First-principles data

Task: estimate the DFT-PBEsol result for HfSiO4 [P21] (-3% biaxial strain in the (001) plane, other dimensions held).
Answer: average electron effective mass 0.65 m0

Task: estimate the DFT-PBEsol result for LuScAl₂O₆ [P4/mmm] (at a pressure of 6 GPa).
Answer: lattice parameter a 3.612 Å, lattice parameter c 7.223 Å, mass per unit volume 6.519 g cm⁻³, mean nearest-neighbour distance 1.950 Å and average of the 12 shortest interatomic distances from the Sc site 2.545 Å

Q: What does LAK give for an atomically thin sheet of B₂PN (ε = +1.6% along the shortest lattice translation, zero transverse strain) (remark: doubtful: the differences between the cells may be largely numerical noise or rounding)?
A: The average electron effective mass is 0.59 m0.

Q: What does DFT (LDA) give for elemental silicon-XII?
A: The average volume per atom is 17.6 Å³/atom.
Experiment gives Si (Fd-3m) a volume of 20.02 Å³/atom (diffraction).

Q: What does SevenNet-0 (machine-learned potential) give for In₃GaH₁₂ [R3̄m]?
A: The elastic stiffness c44 is 13.04 GPa, the Voigt-Reuss-Hill Poisson ratio ν_VRH is 0.211, the longitudinal sound velocity v_l (polycrystalline) is 3.746 km s⁻¹, the transverse sound velocity v_t of the polycrystalline aggregate is 2.266 km s⁻¹ and the Debye temperature derived from elastic moduli is 300.9 K.

Task: estimate the CHGNet 0.3.0 (machine-learned potential) result for RhPt [P4/mmm] (+0.8% (110) biaxial strain).
Answer: average volume per atom 15.0 Å³/atom

Task: estimate the rev-vdW-DF2 result for Ga₂NCl [P6̄m2].
Answer: mass per unit volume 3.848 g cm⁻³, mean nearest-neighbour distance 2.218 Å, lattice parameter a 3.255 Å, lattice parameter c 17.77 Å and average of the 3 shortest interatomic distances from the N site 1.879 Å

Task: estimate the PET-OMAD-S (machine-learned potential) result for WMoSe₆ [P4/mmm].
Answer: lowest zone-center optical phonon frequency (negative if imaginary) -75.21 cm^-1